[DFT-PBE] pyrite-type OsS2 in Pa-3: cell volume per atom = 15.1 A^3/atom; vs measured: volume 14.79 Å³/atom (diffraction)
[SCAN] InGaS₂ in R3m (remark: doubtful: it includes the strain energy of another functional's geometry): heat of formation = -0.71 eV atom⁻¹